First-principles data

DFT (r2SCAN) gives Ca2 O4 Sn1 (I4/mmm, no. 139) (at p = 16 GPa) a calculated electronic band gap of 4.56 eV. Experiment gives Ca2 O4 Sn1 (Pbam) at ambient pressure a band gap of 5.05 eV.
MACE-MPA-0 (machine-learned potential) gives Co2 Mn2 Y1 (I4/mmm, no. 139) (remark: not the ground state; without LO-TO splitting) a top zone-centre optical mode of 210 1/cm.
WC gives As1 Ga3 N2 (R3, no. 146) (at p = 1.5 GPa) a calculated electronic band gap of 0.00 eV.
DFT (r2SCAN) predicts that La2 Sb1 Se1 (Imma, no. 74) has a crystallographic density Dx of 6.227 g cm⁻³, a ⟨dNN⟩ of 3.150 Å, a lattice parameter a of 8.982 Å, a lattice constant b of 12.69 Å and a lattice constant c of 8.957 Å.
optB86b-vdW+U+SOC gives PbFCl-type GdOCl (under uniaxial strain of -1.5% in the [001] direction) a largest single-site spin moment (m_max) of 6.803 μ_B and a maximum absolute site-resolved orbital moment m_orb of 0.009 μ_B.
DFT-PBEsol predicts that Cu1 Ta4 W5 (P4/mmm, no. 123) has a V/N of 16.0 Å3/atom.
r2SCAN+D3(BJ) gives Pt1 Se4 Ti1 (P2/m, no. 10) an E_f of -0.80 eV atom⁻¹.
DFT-PBEsol gives Al4 C1 N3 Ti8 (P-3m1, no. 164) ([1-100] axis strained by -3%, remaining dimensions unchanged) a density of states within about 0.4 eV of the Fermi energy of 0.423 states/eV per atom, an energy relative to the unstrained structure of 12.51 meV atom⁻¹ and a tension-positive uniaxial stress of -10.61 GPa.
PET-OMAD-S (machine-learned potential) predicts that In1 Pb1 Sb1 (P6_3mc, no. 186) ((0001) in-plane biaxial strain of +1.5%) has an energy relative to the unstrained structure of 1.682 meV atom⁻¹ and an average in-plane stress (tensile positive) of 0.586 GPa.
SevenNet-0 (machine-learned potential) predicts that HfMgTi2P2 (I4mm) (remark: without LO-TO splitting) has a top zone-centre optical mode of 325 1/cm.
DFT-PBEsol gives In2Si5 (R-3m) (remark: doubtful) a density of states within about 0.2 eV of the Fermi energy of 0.372 states/eV per atom.
LAK gives Mo6AlSi (P4/mmm) a density of states within about 0.2 eV of the Fermi energy of 0.690 states/eV per atom.
hybrid DFT (HSE06) predicts that Bi1 La6 Sb1 Se6 (Cm, no. 8) has a calculated minimum direct band gap of 1.526 eV.
HISS+SOC gives Hf1 O2 (Pca2_1, no. 29) (shear strain of +1.12% between the [010] and [001] directions) a calculated minimum direct band gap of 7.261 eV. When unstrained Hf1 O2 (monoclinic, P21/c) is measured, the smallest direct gap is 5.61 eV (powder, 300 K, diffuse reflectance).
DFT (r2SCAN) predicts that Au1 Cu1 Zn2 (Pmmn, no. 59) ((001) in-plane biaxial strain of -1.6%) (remark: without LO-TO splitting) has a top zone-centre optical mode of 211 1/cm.
TM gives Co1 Pt1 Si2 (Pmc2_1, no. 26) a V/N of 13.0 Å3/atom.
DFT-PBEsol gives Co2 Fe3 Pd2 (I4mm, no. 107) a V/N of 12.2 Å3/atom.
hybrid DFT (HSE06) gives cubic double perovskite Sr2AlNbO6 (+3% biaxial strain parallel to (001), zero out-of-plane strain) (remark: doubtful) a hole eff. mass (directional harmonic avg.) of 1.179 m_0.
HSE06+D3(BJ) gives CO2 (C2/c) (at 1.5 GPa) (remark: doubtful) a hole eff. mass (directional harmonic avg.) of 2.654 m_0.
hybrid DFT (HSE06) gives At1 In1 (Fm-3m, no. 225) a bulk modulus B of 14 GPa.
PET-OMat-S (machine-learned potential) gives LiLuS2 (R-3m) a bulk modulus B of 51 GPa.
HSE06+D3 gives C1 Cl1 N1 (I4mm, no. 107) (at p = 6 GPa) a calculated minimum direct band gap of 5.660 eV.
hybrid DFT (HSE06) gives wurtzite-stannite Cu2ZnSiSe4 (at p = 0.5 GPa) a calculated minimum direct band gap of 1.742 eV and a median of the energy distribution of optical transitions of 6.111 eV. In the lab, Cu2ZnSiSe4 (wurtz-stannite, Pmn21) at ambient pressure shows a smallest direct gap of 2.35 eV (300 K).
DFT (LDA) gives Fe1 S1 (P-6m2, no. 187) (keeping the TiS lattice) a magnetization M of 1.29 μ_B/atom.
PBEsol0 predicts that Be4 Hg1 Te5 (I-4m2, no. 119) has a calculated electronic band gap of 2.57 eV.
GAM predicts that Ga1 O8 V3 (Cm, no. 8) (collinear AFM, moments changing sign from one (010) plane to the next) has a density of states within about 0.4 eV of the Fermi energy of 0.281 states/eV per atom and a largest single-site spin moment (m_max) of 1.011 μ_B.
rev-vdW-DF2 predicts that Hf1 Pt1 Se4 (P1, no. 1) (Cm chemical order, 33% hetero-pairs) has a V/N of 24.1 Å3/atom.
DFT (LDA) predicts that Cl (C2/m, no. 12) (remark: doubtful) has a hole eff. mass (directional harmonic avg.) of 1.087 m_0.
DFT-PBEsol predicts that ordered LaCoZn0.5Cd0.5 (P-3m1, no. 164) has a density of states within about 0.4 eV of the Fermi energy of 0.967 states/eV per atom.
MACE-MPA-0 (machine-learned potential) gives BaIrPtO6 (P312) an E_f of -1.34 eV atom⁻¹.
hybrid DFT (HSE06) predicts that Cr1 O6 Sr2 Ta1 (P4/mbm, no. 127) (remark: not the ground state) has a largest single-site spin moment (m_max) of 2.782 μ_B and a median of the energy distribution of optical transitions of 9.781 eV.
optPBE-vdW gives rhombohedral KNbO3 (R3m) a V/N of 13.4 Å3/atom. Experiment gives KNbO3 (P4mm) a volume of 12.98 Å³/atom (diffraction).